Calculations on Co2Ni3Ag7Al4Ge2 (No. 123) with r²SCAN yield a cell volume per atom of 14.3 Å³ per atom.
With HSE06, we obtain for TiSnO3 (No. 148) a theoretical E_gap of 2.58 eV. When it is measured, the band gap is 1.82 eV (powder, diffuse reflectance).
With r2SCAN+D4, we obtain for Pt3Te2 (R-3m) a ħω_p (largest principal component) of 6.00 eV, a resistivity–MFP product of 12.3 10⁻¹⁶ Ω m², a best-axis ρλ product of 10.2 10⁻¹⁶ Ω m², a ρλ along the worst axis of 20.4 10⁻¹⁶ Ω m² and a mean in-plane plasma energy ħω_p of 6.00 eV.
With r²SCAN, we obtain for AcPtSb (P63/mmc) a compression modulus of 91 GPa.
Calculations on wurtzite cadmium(II) sulfide(10-10) with r2SCAN+rVV10 yield an IP of 6.21 eV. In experiments on CdS (P63mc), the ionisation energy is 7.26 eV (photoemission).
Calculations on GaAl(H2S)BrCl5·H2O (No. 2) with G0W0 from r2SCAN yield a theoretical minimum direct G0W0 band gap without excitonic effects of 7.23 eV.
With PBE0, of the electrons alone, at long wavelengths, we obtain for BaSrTiSnO6 (No. 216) a birefringence magnitude of 0.000 and a refractive index of 2.083.
Calculations on NaCuO2 (sodium cuprate(III)) (No. 58) with r2SCAN+U yield an average sound velocity v_m of 3.09 km/s, a longitudinal sound velocity along the fastest direction of 8.34 km/s, a minimum sound velocity over all directions of 1.99 km/s, a polycrystalline acoustic impedance of 23.5 MRayl and a Cahill minimum thermal conductivity κ_min at 300 K of 1.09 W m-1 K-1.
With r²SCAN, we obtain for Ta2VRe2(105) (No. 139) a specific surface energy of 3.20 J/m2.
Calculations on ordered TaGe0.25Si1.75 (No. 153) with r²SCAN yield a heat of formation of -0.42 eV per atom.
With r²SCAN, we obtain for LiAg2SbSeS3 (No. 31) (remark: without LO-TO splitting) a maximum zone-center phonon frequency (no LO-TO splitting) of 356 1/cm.
Calculations on ErCuO2 (No. 13) with r2SCAN+U (remark: with a line 92% as strong at 276 cm⁻¹) yield a position of the strongest IR band of 406 1/cm.
Calculations on ZnMn4N5 (No. 87) (compare: mixture) with PBEsol against the same mixture relaxed again yield a PBEsol decomposition energy ΔE_decomp (compound minus competing-phase mixture) of 59 meV atom⁻¹.
With r2SCAN+D4, we obtain for TeSe4 (Cc) a cell volume per atom of 32.9 Å³ per atom.
Calculations on SrBe(CN2)2 (No. 68) with r2SCANh yield a heat of formation of -0.73 eV per atom.
With r²SCAN, we obtain for NaLiTlSb (No. 129) a D_calc of 6.06 g cm⁻³, a formation energy ΔE_cp relative to the most competing phases of 8 meV atom⁻¹ and a cohesive energy of 2.28 eV per atom.
With r²SCAN, we obtain for AgGaAlP5 (No. 82) a D_calc of 3.76 g cm⁻³, a formation energy ΔE_cp relative to the most competing phases of 84 meV atom⁻¹ and a cohesive energy of 3.54 eV per atom.
Calculations on Li5SrMgBi2Sb (No. 160) (temperature: 600, bands: hse06, carriers: holes, doping: 19) with r2SCAN's bands fitted to HSE06's (with spin-orbit coupling) yield a HSE06+SOC band gap of the bands used of 0.61 eV.
With r2SCAN+rVV10, we obtain for NaAlSn5 (No. 36) a net magnetic moment μ of 0.00 μ_B/atom.
With at 0 K, r2SCAN+rVV10, we obtain for RbTiO(NO3)3 (No. 4) a largest component of the clamped Pockels tensor of 66.96 pm/V, a max. n³r^S of 314.0 pm/V and a clamped n³r/ε in the optimal direction (ε parallel to the applied field) of 22.88 pm/V.
With r2SCAN+rVV10, we obtain for Ag3Au2Sb (No. 189) a heat of formation of 0.02 eV per atom.
Calculations on MoB2O6 (No. 5) with HSE06 yield a static dielectric constant ε_0 of 3.6.
With r2SCAN+rVV10, we obtain for As4Te3S3 (P1) a net magnetic moment μ of 0.00 μ_B/atom.
Calculations on the (1-20) surface of CsGaSBr2 (P-1) with r²SCAN yield a specific surface energy of 0.08 J/m2.
Calculations on ordered Hg0.5Zn0.5S (No. 160) with HSE06 yield a theoretical E_gap of 1.42 eV.
Calculations on Fe3Ge2O8 (No. 14) with r2SCAN+U yield a cell volume per atom of 11.2 Å³ per atom. Experiment gives it a volume of 11.06 Å³/atom (diffraction).
With r²SCAN, we obtain for Hf2O3 (hafnium sesquioxide) (No. 115) a D_calc of 12.25 g cm⁻³, a formation energy ΔE_cp relative to the most competing phases of 108 meV atom⁻¹, a cohesive energy of 7.57 eV per atom and a density of states at the Fermi energy of 0.12 per eV per atom.
With r2SCAN+U, we obtain for manganese(II) metasilicate clinopyroxene a D_calc of 3.78 g cm⁻³ and a formation energy ΔE_cp relative to the most competing phases of -1 meV atom⁻¹. As measured, MnSiO3 (P21/c) has a density of 3.819 g/cm³ (primitive clinopyroxene).
Calculations on TaOBr2 (No. 12) (temperature: 300) with r2SCAN+rVV10 yield a κ_L along c at 300 K (r2SCAN-BTE) of 12.73 W m-1 K-1.
Calculations on Na3In2Hf4N8F (No. 156) with HSE06 yield a theoretical E_gap of 2.99 eV.
Calculations on HfSn2S4 (No. 62) with r2SCAN+rVV10 yield a D_calc of 5.45 g cm⁻³, a formation energy ΔE_cp relative to the most competing phases of 28 meV atom⁻¹ and a cohesive energy of 4.76 eV per atom.
With r²SCAN, we obtain for Gd2Au4O9 (No. 136) a D_calc of 9.72 g cm⁻³, a formation energy ΔE_cp relative to the most competing phases of 68 meV atom⁻¹ and a cohesive energy of 4.50 eV per atom.